Formula & Space group & Case & Functional & Result & lab value \\
\hline
Si7C4Ge3 & R3m & at 3 GPa & DFT (PBEsol) & unit-cell parameter a 3.002 Å; lattice constant c 73.37 Å; crystal density 4.024 g/cm^3; average distance from each atom to its closest neighbor 2.048 Å & - \\
R8 germanium & - & +1% equibiaxial strain in (0001) & DFT (PBE) & unit-cell parameter a 10.12 Å; lattice constant c 5.934 Å; crystal density 5.498 g/cm^3; average distance from each atom to its closest neighbor 2.520 Å; shortest Ge–neighbor distance in the first coordination shell 2.511 Å; longest center-to-vertex distance in the Ge coordination polyhedron 2.569 Å & unstrained Ge (α, Fd-3m): density = 5.32 g/cm³ \\
rhombohedral ScBi$_{2}$FeO$_{6}$ & R3 & +0.5% equibiaxial strain in (0001) & DFT (PBE) & unit-cell parameter a 5.744 Å; lattice constant c 14.36 Å; crystal density 7.464 g/cm^3; average distance from each atom to its closest neighbor 2.073 Å; shortest Fe–neighbor distance in the first coordination shell 1.983 Å; longest center-to-vertex distance in the Fe coordination polyhedron 2.208 Å & - \\
Al2ScN3 & P3m1 & +1.5% uniaxial strain along [1-100] & DFT (PBEsol) & unit-cell parameter a 3.269 Å; lattice constant c 15.33 Å; crystal density 3.330 g/cm^3; average distance from each atom to its closest neighbor 1.922 Å; shortest N–neighbor distance in the first coordination shell 1.884 Å; longest center-to-vertex distance in the N coordination polyhedron 2.145 Å & - \\
orthorhombic IrWO$_{5}$ & Amm2 & +1% [010] uniaxial strain & DFT (r2SCAN) & unit-cell parameter a 3.758 Å; b lattice parameter 3.959 Å; lattice constant c 12.31 Å; crystal density 8.269 g/cm^3; average distance from each atom to its closest neighbor 1.890 Å; shortest O–neighbor distance in the first coordination shell 1.780 Å & - \\
tetragonal LaBiAl$_{2}$O$_{6}$ & I$\bar{4}$2m & at 1.5 gigapascals & DFT (r2SCAN) & unit-cell parameter a 5.314 Å; lattice constant c 7.603 Å; crystal density 7.700 g/cm^3; average distance from each atom to its closest neighbor 2.017 Å; mean bond length between the Bi site and its 4 nearest neighbours 2.456 Å & - \\
orthorhombic RuIr$_{2}$NbO$_{8}$ & Cmm2 & - & DFT (PBE) & unit-cell parameter a 6.505 Å; b lattice parameter 6.626 Å; lattice constant c 6.226 Å; crystal density 8.743 g/cm^3; average distance from each atom to its closest neighbor 1.992 Å & - \\
rhombohedral Sb$_{2}$Se$_{2}$Te & R3m & - & rev-vdW-DF2 & unit-cell parameter a 4.145 Å; lattice constant c 29.11 Å; crystal density 6.085 g/cm^3; average distance from each atom to its closest neighbor 2.932 Å & a = 4.112, c = 29.495 Å (diffraction) \\
rhombohedral HfAlC$_{2}$ & R$\bar{3}$m & +2% equibiaxial strain in (0001) & DFT (PBE) & unit-cell parameter a 3.295 Å; lattice constant c 14.82 Å; crystal density 8.205 g/cm^3; average distance from each atom to its closest neighbor 2.257 Å; shortest Al–neighbor distance in the first coordination shell 2.246 Å; longest center-to-vertex distance in the Al coordination polyhedron 2.246 Å & - \\
In2Al4AsPSb4 & P3m1 & - & DFT (PBE) & unit-cell parameter a 4.352 Å; lattice constant c 21.47 Å; crystal density 4.388 g/cm^3; average distance from each atom to its closest neighbor 2.619 Å; shortest As–neighbor distance in the first coordination shell 2.606 Å; longest center-to-vertex distance in the As coordination polyhedron 2.676 Å & - \\
monoclinic PdNiSi$_{2}$ & P2$_{1}$/m & - & DFT (PBE) & unit-cell parameter a 5.409 Å; b lattice parameter 3.410 Å; lattice constant c 5.938 Å; crystal density 6.710 g/cm^3; average distance from each atom to its closest neighbor 2.352 Å; conventional unit cell angle β 90.47 ° & - \\
HfZr2TiSi4 & Pm & +2.4% biaxial strain in the (100) plane & DFT (PBEsol) & unit-cell parameter a 5.131 Å; b lattice parameter 3.825 Å; lattice constant c 6.974 Å; crystal density 6.323 g/cm^3; average distance from each atom to its closest neighbor 2.578 Å; shortest Zr–neighbor distance in the first coordination shell 2.686 Å & - \\
orthorhombic Ti$_{4}$TaNb$_{2}$Al$_{9}$ & Pmmm & +1% equibiaxial strain in (010) & DFT (LDA) & unit-cell parameter a 5.609 Å; b lattice parameter 5.525 Å; lattice constant c 8.157 Å; crystal density 5.262 g/cm^3; average distance from each atom to its closest neighbor 2.760 Å; shortest Ti–neighbor distance in the first coordination shell 2.763 Å & - \\
ZrTi2N3 & I4/mmm & - & DFT (PBEsol) & unit-cell parameter a 3.078 Å; lattice constant c 13.00 Å; crystal density 6.173 g/cm^3; average distance from each atom to its closest neighbor 2.085 Å; shortest Zr–neighbor distance in the first coordination shell 2.176 Å; longest center-to-vertex distance in the Zr coordination polyhedron 2.213 Å & - \\
orthorhombic NbMoRuCo & Pmmm & +1% equibiaxial strain in (100) & DFT (PBEsol) & unit-cell parameter a 3.651 Å; b lattice parameter 3.895 Å; lattice constant c 3.957 Å; crystal density 10.29 g/cm^3; average distance from each atom to its closest neighbor 2.670 Å; shortest Co–neighbor distance in the first coordination shell 2.670 Å & - \\
tetragonal Sr$_{2}$NbTiO$_{6}$ & P4/mmm & at 12 gigapascals & DFT (PBEsol) & unit-cell parameter a 5.478 Å; lattice constant c 3.891 Å; crystal density 5.859 g/cm^3; average distance from each atom to its closest neighbor 2.091 Å & - \\
trigonal SnSi$_{5}$C$_{6}$ & P31m & - & DFT (PBEsol) & unit-cell parameter a 5.462 Å; lattice constant c 5.173 Å; crystal density 4.116 g/cm^3; average distance from each atom to its closest neighbor 1.905 Å & - \\
Sc3GaN4 & Pmmm & - & DFT (PBEsol) & unit-cell parameter a 3.123 Å; b lattice parameter 4.452 Å; lattice constant c 6.193 Å; crystal density 5.025 g/cm^3; average distance from each atom to its closest neighbor 2.187 Å & - \\
trigonal ScGe$_{2}$SbTe$_{5}$ & P3m1 & - & rev-vdW-DF2 & unit-cell parameter a 4.218 Å; lattice constant c 17.10 Å; crystal density 5.988 g/cm^3; average distance from each atom to its closest neighbor 2.929 Å & - \\
wurtzite GaN & P63mc & - & DFT (PBEsol) & unit-cell parameter a 3.183 Å; lattice constant c 5.185 Å; crystal density 6.113 g/cm^3; average distance from each atom to its closest neighbor 1.946 Å; shortest N–neighbor distance in the first coordination shell 1.946 Å; longest center-to-vertex distance in the N coordination polyhedron 1.953 Å & a = 3.189, c = 5.185 Å (300 K), density = 6.1 g/cm³ (298 K) \\
orthorhombic Co$_{3}$IrCr$_{3}$C$_{7}$ & Cmcm & - & DFT (PBE) & unit-cell parameter a 3.758 Å; b lattice parameter 19.57 Å; lattice constant c 7.333 Å & - \\
trigonal HfSnO$_{4}$ & P$\bar{3}$m1 & at 2 gigapascals & DFT (PBE) & unit-cell parameter a 6.265 Å; lattice constant c 10.33 Å; crystal density 3.416 g/cm^3; average distance from each atom to its closest neighbor 1.924 Å; mean bond length between the Hf site and its 4 nearest neighbours 1.929 Å & - \\
cubic Na$_{3}$SbO$_{3}$ & I$\bar{4}$3m & at 9 gigapascals & DFT (PBEsol) & unit-cell parameter a 9.026 Å; crystal density 4.312 g/cm^3; average distance from each atom to its closest neighbor 2.088 Å; shortest Sb–neighbor distance in the first coordination shell 1.940 Å; longest center-to-vertex distance in the Sb coordination polyhedron 1.940 Å; relative volume change -13.59 % & - \\
Na3Li3Cl4I2 & P2/m & -1.5% biaxial strain in the (100) plane & DFT (PBEsol) & unit-cell parameter a 7.006 Å; b lattice parameter 3.936 Å; lattice constant c 9.546 Å; crystal density 3.062 g/cm^3; average distance from each atom to its closest neighbor 2.720 Å; shortest Cl–neighbor distance in the first coordination shell 2.624 Å & - \\